{"formula": "rock-salt Zn0.67Mg0.33O doped with 8.33 at.% Sr (cation basis)", "case": "fully relaxed, single Zn28Mg16Sr4O48 SQS", "xc": "r²SCAN+rVV10", "remark": "not checked against measurements", "a-axis lattice constant [Å]": 4.326}
{"formula": "polar orthorhombic ZrO2 (space group Pca2₁)", "case": "(101)-oriented film, +3% biaxial strain", "xc": "r2SCAN", "remark": "not checked against measurements", "a-axis lattice constant [Å]": 5.316, "b-axis lattice parameter [Å]": 5.224, "cell parameter c [Å]": 5.101}
{"formula": "D022 niobium trialuminide", "xc": "PBEsol", "cell parameter a [Å]": 3.823, "cell parameter along the c axis [Å]": 8.568, "experiment": "a = 3.841, c = 8.641 Å"}
{"formula": "ε-Cu3Sn", "sg": "Pmmn", "case": "with the a axis shorter than b", "xc": "PBEsol", "cell parameter a [Å]": 4.2585, "unit-cell parameter b [Å]": 5.4342, "cell parameter along the c axis [Å]": 4.7771, "experiment": "a = 4.32, b = 5.49, c = 4.74 Å (diffraction, on the paper's own axes)"}
{"formula": "GaN with dual cation substitution by Ca (8.33%) and Zr (8.33%) in the layered-hexagonal (h-BN-type) phase, layers held planar", "case": "fully relaxed, single Ga40Ca4Zr4N48 SQS", "xc": "r²SCAN+rVV10", "remark": "not checked against measurements", "a-axis lattice constant [Å]": 3.401, "cell parameter c [Å]": 4.682}
{"formula": "anatase-structured TiO2", "case": "(001) thin film, 0% in-plane biaxial strain, I41/amd, ideal anatase cell setting with a ≤ b", "xc": "r²SCAN+rVV10", "remark": "not checked against measurements", "a-axis lattice constant [Å]": 3.775, "unit cell parameter b [Å]": 3.775, "unit-cell edge length c [Å]": 9.528, "volume per formula unit [Å3]": 33.94}
{"formula": "zinc blende ZnO co-doped with 25% Li and 25% Sc on the cation sites", "case": "fully relaxed, single Zn24Li12Sc12O48 SQS", "xc": "PBEsol", "remark": "not checked against measurements", "a-axis lattice constant [Å]": 4.577}
{"formula": "a random bcc W0.75Ta0.25 alloy", "xc": "r2SCAN", "lattice parameter (a) [Å]": 3.197, "mean Ta-Ta bond length [Å]": 2.804, "⟨r_Ta-W⟩, mean bond length [Å]": 2.779, "mean W-W bond length [Å]": 2.758}
{"formula": "zinc-blende-type Al0.75Sc0.25N alloyed with Ga at a cation fraction of 50%", "case": "fully relaxed, single Ga24Sc12Al12N48 SQS", "xc": "LDA", "a-axis lattice constant [Å]": 4.515}
{"formula": "cubic Li2PtGa", "sg": "F-43m, #216", "xc": "RPBE", "cell parameter a [Å]": 6.1318, "experiment": "a = 6.069 Å (diffraction)"}
{"formula": "polar o-Hf0.5Zr0.5O2 with 6.25% of the cations replaced by Co and 3.12% of the O sites left vacant as compensation", "case": "fully relaxed, single Hf15Zr15Co2O62 SQS", "xc": "r²SCAN+rVV10", "remark": "not checked against measurements", "a-axis lattice constant [Å]": 5.224, "b-axis lattice parameter [Å]": 5.041, "cell parameter c [Å]": 5.077}
{"formula": "orthorhombic CaIrSn2", "sg": "Cmcm, #63", "case": "axes a < c < b", "xc": "r2SCAN", "cell parameter a [Å]": 4.327, "unit-cell parameter b [Å]": 10.856, "cell parameter along the c axis [Å]": 7.577, "experiment": "a = 4.295, b = 10.795, c = 7.586 Å (X-ray diffraction, on the paper's own axes)"}
{"formula": "perovskite KTaO3", "case": "(001) film at 0% biaxial strain, space group Pm-3m, pseudocubic axes a ≤ b", "xc": "LDA", "remark": "not checked against measurements", "a-axis lattice constant [Å]": 3.957, "unit cell parameter b [Å]": 3.957, "unit-cell edge length c [Å]": 3.957, "volume per formula unit [Å3]": 61.97, "average bond angle at the anions bridging octahedra [°]": 180.0}
{"formula": "rutile-type TiO2 with 1 substitutional N on the O sublattice and 1 interstitial H per 16-formula-unit cell", "case": "minimum-energy configuration among those examined, no residual stress, sp. gr. Cm, rutile parent-cell axes (a ≤ b)", "xc": "PBEsol", "remark": "not checked against measurements; the rutile cell can't hold a distortion that may lower it", "a-axis lattice constant [Å]": 4.572, "unit cell parameter b [Å]": 4.635, "unit-cell edge length c [Å]": 2.944, "volume per formula unit [Å3]": 31.20}
{"formula": "zinc-blende-type AlN alloyed with Lu at a cation fraction of 4.17%", "case": "fully relaxed, single Al46Lu2N48 SQS", "xc": "r²SCAN+rVV10", "remark": "not checked against measurements", "a-axis lattice constant [Å]": 4.396}
{"formula": "layered hexagonal (held flat) AlN with Er on 25% of the cation sites", "case": "stress-free, one quasi-random Al36Er12N48 cell", "xc": "r2SCAN", "remark": "not checked against measurements", "a-axis lattice constant [Å]": 3.450, "cell parameter c [Å]": 4.456}